DFT results

Compound	Space group	System	Method	Remark	Result	observed
Ba2LaAg5S6	C2/m	-	PBEsol	-	atomic volume 22.9 Å3/atom	volume = 23.47 Å³/atom (diffraction)
triclinic In10SbP3As6	P1	+4.5% shear, axes [001] and [100]	PBEsol	-	mean nearest-neighbour (NN) spacing 2.593 Å; shortest bond length from In to its first coordination sphere 2.547 Å; longest In bond length in the first coordination shell 2.791 Å	-
trigonal Ga4Se3S	P3m1	-	optB88-vdW	-	atomic volume 25.1 Å3/atom	-
trigonal ZnSnSSe	P3m1	-	LDA	-	C13 15.80 GPa; C33 34.93 GPa; C44 14.24 GPa; ν_VRH 0.253; longitudinal sound speed in the polycrystalline material 3.468 km s⁻¹; shear sound speed (polycrystalline) 1.995 km s⁻¹	-
rhombohedral CdPbS2	R3m	in the CdHgS2 lattice	HSE06@PBE	-	computed smallest direct gap 2.221 eV	-
monoclinic Mn2P2S3Se3	Cm	-	LDA	-	heat of formation -0.36 eV/atom	-
tetragonal Sr2TiNbO6	P4/mmm	-	SCAN	-	density of states N(E) averaged over approximately EF ± 0.2 eV 0.213 states/eV per atom	-
trigonal HfZr2Se6	P-3m1	-	PBEsol	doubtful	density of states N(E) averaged over approximately EF ± 0.2 eV 0.302 states/eV per atom	-
EuNd2Zn11	Immm	-	PBE+U	-	atomic volume 19.3 Å3/atom	-
tetragonal CePdGa6	P4/mmm	-3% (100) biaxial strain	PBEsol	-	strain energy 16.04 meV per atom; avg. in-plane stress (+ = tension) -5.082 GPa	-
Hf2TiS6	-	two-dimensional (2D) nanosheet, biaxial strain ε∥ = +1.5%	PBE	-	ionization potential 6.56 eV	-
Si2COS	Cc	-1.6% uniaxial strain along [010]	PBEsol	-	computed smallest direct gap 2.843 eV	-
monoclinic FeC2N2Se2	C2/m	in the FeC2N2S2 lattice	r²SCAN+rVV10	doubtful	computed electronic band gap 1.21 eV	-
orthorhombic BaCu3O4	Cmmm	+3% (001) biaxial strain	PBE	-	density of states N(E) averaged over approximately EF ± 0.2 eV 0.411 states/eV per atom; strain energy 26.42 meV per atom; avg. in-plane stress (+ = tension) 8.671 GPa	-
In2SeS	P3m1	-	LDA	-	computed electronic band gap 0.20 eV	-
orthorhombic Au2CuSn3	Cmc21	-	PET-OMAD-S (machine-learned potential)	-	isotropic shear modulus μ (Hill approximation) 24.48 GPa; E_VRH 66.91 GPa	-
tetragonal Bi2TiAlO6	P4/mmm	at 1.5 GPa	PBE	-	density of states N(E) averaged over approximately EF ± 0.2 eV 0.292 states/eV per atom	-
monoclinic Cd3HgS3Se	Pm	uniaxial strain ∥ [001]: +3%	PBEsol	-	unit cell dimension a 6.765 Å; lattice constant b 4.124 Å; lattice parameter c 7.458 Å; calculated density 5.690 g/cc; mean nearest-neighbour (NN) spacing 2.551 Å; shortest bond length from Hg to its first coordination sphere 2.543 Å	-
monoclinic Cu3Au2Ag3Sn4	P2/m	-	SevenNet-0 (machine-learned potential)	-	isotropic shear modulus μ (Hill approximation) 8.38 GPa; E_VRH 24.04 GPa; ν_VRH 0.435; longitudinal sound speed in the polycrystalline material 2.700 km s⁻¹; shear sound speed (polycrystalline) 0.918 km s⁻¹; θD from elastic constants 116.0 K	-
rhombohedral LaGaO3	R-3c	+2.4% equibiaxial strain in (0001), other strain components zero	PBE	-	computed electronic band gap 2.81 eV	unstrained LaGaO3 (orthorhombic perovskite, Pnma): band gap = 4.4 eV
tetragonal GaCu2	I4/mmm	-	PET-MAD-S 1.6 (machine-learned potential)	without LO-TO splitting	maximum zone-center phonon frequency (no LO-TO splitting) 204 cm-1	-
MnZrO3	R3c	-	PBE	-	unit cell dimension a 5.405 Å; lattice parameter c 14.60 Å; calculated density 5.239 g/cc; mean nearest-neighbour (NN) spacing 2.070 Å; shortest bond length from Zr to its first coordination sphere 2.064 Å; longest Zr bond length in the first coordination shell 2.194 Å	-
trigonal WMoN2	P3m1	-4.5% equibiaxial strain in (0001), other strain components zero	PBEsol	-	mean nearest-neighbour (NN) spacing 1.944 Å; shortest bond length from N to its first coordination sphere 1.943 Å; longest N bond length in the first coordination shell 2.021 Å	-
monoclinic Ti2PtAl5	P2	-	PBEsol	-	heat of formation -0.40 eV/atom	-
wurtzite MgTe	P63mc	+1% (0001) biaxial strain	PBE0@PBE	-	computed electronic band gap 3.70 eV	unstrained MgTe (β, wurtzite, P63mc): band gap = 3.49 eV (direct)
rhombohedral ZnSe	R3m	-	SevenNet-0+D3(BJ) (machine-learned potential)	-	atomic volume 22.8 Å3/atom	ZnSe (F-43m): volume = 22.76 Å³/atom (diffraction)
cubic Ag2O	Pn-3m	+3.6% shear strain between [001] and [110]	MACE-MPA-0+D3(BJ) (machine-learned potential)	-	min. optical phonon freq. at Γ (imag. as negative) 26.56 cm-1	-
α-Ag3VO4	-	+3% (001) biaxial strain	PBEsol	-	harmonic average of the effective mass of holes over crystal directions 1.135 m0; strain energy 3.471 meV per atom; avg. in-plane stress (+ = tension) 1.500 GPa	-
monoclinic BaCaSb4	Pm	-3% (100) biaxial strain	PET-OMAD-S (machine-learned potential)	-	strain energy 10.64 meV per atom; avg. in-plane stress (+ = tension) -1.844 GPa	-
trigonal ZnSiCS	P3m1	in the CdSiCS lattice	MACE-MPA-0 (machine-learned potential)	without LO-TO splitting	maximum zone-center phonon frequency (no LO-TO splitting) 444 cm-1	-
InGa3P4	P-4m2	-	GW (G₀W₀@PBEsol)	-	computed smallest direct gap 1.962 eV	-
Cu	Fm-3m	-	PBE	-	density of states N(E) averaged over approximately EF ± 0.2 eV 0.305 states/eV per atom; Fermi velocity averaged over the Fermi surface 10.88 10⁵ m/s; isotropic shear modulus μ (Hill approximation) 49.79 GPa; E_VRH 133.5 GPa; C11 173.4 GPa; C12 122.0 GPa	shear modulus = 44 GPa (approximate value), Young's modulus = 124 GPa (wire), C11 = 168.4 GPa (fcc), C12 = 121 GPa (fcc, single crystal, 298 K)